Computed values

1. TaWCu2 (Pm): r²SCAN lowest q = 0 optical phonon frequency ν_opt (minus sign if imaginary) 74.19 cm⁻¹
2. MnCd3Te4 (P-43m): PBEsol+DMFT (remark: not the ground state) maximum PM-phase persistent d-shell moment 4.831 μ_B, largest instantaneous d-electron local moment 4.849 μ_B
3. LaBiRuAlO6 (R3): LDA (remark: doubtful: it includes the strain energy of another functional's geometry) ΔH_mix relative to La2RuAlO6 (R-3) and Bi2RuAlO6 (R-3) -3.855 meV per atom
4. Lu2S2Te (#71): PBEsol (remark: without LO-TO splitting) highest phonon wavenumber at q = 0 (without LO–TO splitting) 318 cm⁻¹
5. Li2ClI (#122), (001) in-plane biaxial strain of +3%: PBE0 calculated VBM–CBM gap 6.1 eV
6. Al4Rh2MoNb (#115): r²SCAN density ρ 6.972 g/cm3, nearest-neighbor distance averaged over all atoms 2.671 Å, lattice constant a 3.770 Å, c lattice constant 8.423 Å, Rh-site bond length averaged over the 12 nearest neighbours 2.778 Å
7. CuWTi2 (#123): r²SCAN+rVV10 enthalpy of formation -0.1 eV atom⁻¹
8. IrAgRb2Cl6 (#87): LDA enthalpy of formation -1.5 eV atom⁻¹
9. Zn2CdCs2O4 (#12): LDA harmonic mean of the directional hole effective masses 1.830 m₀
10. Al2CuLiSe4 (#82): r²SCAN lowest q = 0 optical phonon frequency ν_opt (minus sign if imaginary) 70.78 cm⁻¹
11. GaZn2AgSr (#44): PET-OMAD-S (machine-learned potential) compression modulus 57 GPa
12. ZnCsP (#194): PBEsol enthalpy of formation -0.4 eV atom⁻¹
13. CaCuO2 (P4/mmm), +1.5% uniaxial strain along [110], other dimensions held: PBEsol density of states N(E) averaged over approximately EF ± 0.2 eV 0.179 states/eV per atom, mean magnitude of the group velocity on the Fermi surface 6.606 10⁵ m/s, energy difference ΔE with respect to the unstrained lattice 2.842 meV per atom, uniaxial normal stress (compression negative) 5.245 GPa
14. Cd2ZnMgS2Se2 (#6): PBEsol mean atomic volume 24 Å³ per atom
15. Bi2AlGa (#160): SevenNet-l3i5 (machine-learned potential) lowest q = 0 optical phonon frequency ν_opt (minus sign if imaginary) 30.76 cm⁻¹
16. Cs6OTe2 (#164): SOGGA11-X calculated minimum direct energy gap 3.790 eV
17. Ga2PdCuTi2 (#187): HSE06 calculated VBM–CBM gap 0.0 eV
18. PtPd5La4Ca2 (#139): PBEsol enthalpy of formation -0.7 eV atom⁻¹
19. NaLi2Sb (R3m), on the lattice of NaLi2As: HSE06 calculated minimum direct energy gap 0.718 eV
20. Zn8SeTe7 (#111): Stillinger-Weber (force field) mean atomic volume 28 Å³ per atom
21. Cs2Fr3HBr4 (#12): r²SCAN mean atomic volume 48 Å³ per atom
22. GaZn2SbSO5 (P1): r²SCAN (remark: doubtful) mean clamped-ion dielectric constant 5.184, long-wavelength index of refraction (isotropic average) 2.277
23. tantalum arsenide (#160): r²SCAN density of states N(E) averaged over approximately EF ± 0.2 eV 0.432 states/eV per atom, mean magnitude of the group velocity on the Fermi surface 3.294 10⁵ m/s, direction-averaged Drude plasma frequency 3.308 eV, unscreened plasma energy in the basal plane 3.763 eV, ħω_p,c 2.124 eV, ρ0λ averaged over transport directions 19.40 10⁻¹⁶ Ω m²
24. Ta3Ir6Cu2Au (Immm): PBEsol mean atomic volume 15 Å³ per atom
25. In2BaO4 (#227), 3 GPa: MACE-MPA-0 (machine-learned potential) mean atomic volume 16 Å³ per atom; vs experiment: In2BaO4 (P21/c) at ambient pressure: volume 14.68 Å³/atom (diffraction)
26. BaAu2P2 (I4/mmm): PET-OMAD-S (machine-learned potential) G_VRH 28.18 GPa, VRH Young's modulus 76.23 GPa, C11 114.1 GPa, C12 63.50 GPa, C13 72.53 GPa, C33 135.8 GPa
27. CdBiO2I (I4mm): MACE-MPA-0 (machine-learned potential) mean atomic volume 21 Å³ per atom
28. W7Nb (#123): HSE06 calculated VBM–CBM gap 0.0 eV
29. ZrGaTl2 (I4/mmm): HSE06 lowest q = 0 optical phonon frequency ν_opt (minus sign if imaginary) 48.53 cm⁻¹
30. AuLaGe2 (#166): r²SCAN electrical resistivity at 300 K 29 μΩ cm
31. Ga3BNAs3 (#8): MACE-MPA-0 (machine-learned potential) enthalpy of formation -0.1 eV atom⁻¹
32. NiCuHf (#107): optPBE-vdW mean atomic volume 15 Å³ per atom